{"formula": "monoclinic WTa2Ge2Si4", "sg": "C2", "xc": "MACE-MPA-0 (machine-learned potential)", "lowest optical phonon at the zone centre (negative if imaginary) [cm⁻¹]": 115.7}
{"formula": "tetragonal SrMnOsO4", "sg": "I4mm", "xc": "GGA-PBE", "density of states within about 0.2 eV of the Fermi level [states/eV per atom]": 0.388, "spin polarisation near the Fermi level [%]": -5.90, "largest spin moment on one atom [μB]": 4.501}
{"formula": "ZnO", "sg": "P42/mnm", "xc": "rev-vdW-DF2", "elastic constant C33 [GPa]": 223.2, "elastic constant C44 [GPa]": 31.00, "Poisson's ratio (Hill average)": 0.381, "longitudinal speed of sound in a polycrystal [km/s]": 5.620, "transverse speed of sound in a polycrystal [km/s]": 2.462, "elastic Debye temperature [K]": 354.8, "experiment": "ZnO (P63mc): Poisson's ratio = 0.345 (isotropic average of measured elastic constants), transverse speed of sound = 2.84 km/s (Voigt-Reuss-Hill average of measured elastic constants); ZnO (zincite, P63mc): longitudinal speed of sound = 6.4 km/s, Debye temperature = 410 K (from elastic constants)"}
{"formula": "FeSe", "sg": "Fm-3m", "xc": "rev-vdW-DF2", "remark": "not the ground state", "calculated band gap [eV]": 0.00}
{"formula": "orthorhombic Pb2SSe", "sg": "Pmn2_1", "xc": "DFT-LDA", "volume [Å³ per atom]": 26.8}
{"formula": "cubic CoNi3Si8", "sg": "Pm-3m", "case": "(001)-plane biaxial strain: +1.5%, cell clamped out of plane", "xc": "GGA-PBEsol", "remark": "doubtful", "density of states within about 0.4 eV of the Fermi level [states/eV per atom]": 0.189, "energy relative to the unstrained cell [meV/atom]": 6.300}
{"formula": "tetragonal MnO", "sg": "I-4m2", "case": "-1.5% (001) biaxial strain", "xc": "DFT-LDA", "volume [Å³ per atom]": 11.2, "experiment": "unstrained MnO (Fm-3m): volume = 10.96 Å³/atom (diffraction)"}
{"formula": "GaAl2B3N6", "sg": "Cm", "case": "+1.5% uniaxial strain along [010]", "xc": "PBE+D3(BJ)", "electron effective mass [electron masses]": 0.59}
{"formula": "rhombohedral SnSi3", "sg": "R3m", "case": "+3% strain along the [0001] axis, no transverse cell relaxation", "xc": "GGA-PBEsol", "mean distance to the nearest neighbour [Å]": 2.440, "shortest distance from Si to its first shell of neighbours [Å]": 2.383, "longest distance from Si to its first shell of neighbours [Å]": 2.652}
{"formula": "B1 YAs", "xc": "MACE-MPA-0 (machine-learned potential)", "volume [Å³ per atom]": 24.9, "experiment": "volume = 24.21 Å³/atom (diffraction)"}
{"formula": "rhombohedral Ga5PAsSb3", "sg": "R3m", "xc": "PET-OMat-S (machine-learned potential)", "volume [Å³ per atom]": 26.9}
{"formula": "cubic SnTiO3", "sg": "Pm-3m", "xc": "GGA-PBEsol", "shear modulus (Hill average) [GPa]": 93.21, "Young's modulus (Hill average) [GPa]": 240.8, "elastic constant C11 [GPa]": 322.5, "elastic constant C12 [GPa]": 128.0, "elastic constant C44 [GPa]": 90.59}
{"formula": "hexagonal LuZn3PAs2", "sg": "P-6m2", "case": "under uniaxial strain of -1% in the [0001] direction", "xc": "PET-OMAD-S (machine-learned potential)", "volume [Å³ per atom]": 24.3}
{"formula": "cubic NbO", "sg": "Pm-3m", "xc": "GGA-PBEsol", "lowest optical phonon at the zone centre (negative if imaginary) [cm⁻¹]": 163.8}
{"formula": "orthorhombic NaBTe2", "sg": "Amm2", "xc": "GGA-PBEsol", "remark": "doubtful: it includes the strain energy of another functional's geometry", "formation energy [eV per atom]": 0.03}
{"formula": "trigonal MgSnP2", "sg": "P3m1", "xc": "GGA-PBE", "formation energy [eV per atom]": -0.26}
{"formula": "trigonal ZrSi7C8", "sg": "P3m1", "xc": "B3LYP", "calculated smallest direct gap [eV]": 2.314}
{"formula": "hexagonal Gd5CuBi3", "sg": "P-62m", "xc": "PBE+U", "formation energy [eV per atom]": -0.67}
{"formula": "rhombohedral AgCu5Al2", "sg": "R-3m", "xc": "GGA-PBE", "formation energy [eV per atom]": -0.12}
{"formula": "monoclinic SnSi7", "sg": "P2_1/m", "case": "under uniaxial strain of +1.6% in the [001] direction", "xc": "DFT-LDA", "lattice constant a [Å]": 6.788, "lattice constant b [Å]": 3.853, "lattice constant c [Å]": 13.28, "density [g/cm³]": 3.067, "mean distance to the nearest neighbour [Å]": 2.374, "shortest distance from Sn to its first shell of neighbours [Å]": 2.497}
{"formula": "3R-WS2", "xc": "PBE+D3(BJ)", "lowest optical phonon at the zone centre (negative if imaginary) [cm⁻¹]": 296.3}
{"formula": "orthorhombic SnGe9", "sg": "Imm2", "case": "under uniaxial strain of +2.25% in the [100] direction", "xc": "GFN1-xTB (tight binding)", "density of states within about 0.2 eV of the Fermi level [states/eV per atom]": 0.043, "energy relative to the unstrained cell [meV/atom]": 3.086, "uniaxial stress, positive in tension [GPa]": 1.565}
{"formula": "orthorhombic Hf2Au3Al3", "sg": "Amm2", "xc": "GGA-PBEsol", "formation energy [eV per atom]": -0.46}
{"formula": "InSe", "case": "two-dimensional crystal, -0.75% equibiaxial in-plane strain", "xc": "GGA-PBE", "electron affinity [eV]": 4.41}
{"formula": "trigonal CdZnTe2", "sg": "P3m1", "xc": "GGA-PBE", "lattice constant a [Å]": 4.510, "lattice constant c [Å]": 7.457, "density [g/cm³]": 5.475, "mean distance to the nearest neighbour [Å]": 2.729, "shortest distance from Te to its first shell of neighbours [Å]": 2.681, "longest distance from Te to its first shell of neighbours [Å]": 2.856}
{"formula": "Nb7Co6", "sg": "R-3m", "case": "-0.5% uniaxial strain along [0001]", "xc": "PET-MAD-S 1.6 (machine-learned potential)", "volume [Å³ per atom]": 14.2}
{"formula": "monoclinic CsRbSc2Se4", "sg": "C2/m", "case": "-1.5% strain along the [001] axis, no transverse cell relaxation", "xc": "GGA-PBE", "remark": "doubtful", "electron effective mass [electron masses]": 0.62}
{"formula": "rhombohedral ZnSnO3", "sg": "R32", "xc": "RPBE", "electron effective mass [electron masses]": 0.20}
{"formula": "tetragonal Pb3HfZr2O9", "sg": "P4/mmm", "xc": "GGA-PBEsol", "remark": "doubtful", "electron effective mass [electron masses]": 0.27}
{"formula": "trigonal MgCdSTe", "sg": "P3m1", "case": "+3% (0001) biaxial strain", "xc": "GGA-PBE", "lowest optical phonon at the zone centre (negative if imaginary) [cm⁻¹]": 41.47}
{"formula": "hexagonal Co2Si", "sg": "P6_3/mmc", "case": "under 3 GPa pressure", "xc": "LAK", "calculated band gap [eV]": 0.00, "experiment": "Co2Si (Pnma) at ambient pressure: band gap = 0 eV (metallic, no gap)"}
{"formula": "rhombohedral MgZnO2", "sg": "R-3m", "xc": "rigid-ion Morse (force field)", "shear modulus (Hill average) [GPa]": 106.7, "Young's modulus (Hill average) [GPa]": 267.1, "energy relative to the P-4m2 structure [meV/atom]": -117.0, "Poisson's ratio (Hill average)": 0.251, "longitudinal speed of sound in a polycrystal [km/s]": 7.684, "transverse speed of sound in a polycrystal [km/s]": 4.429}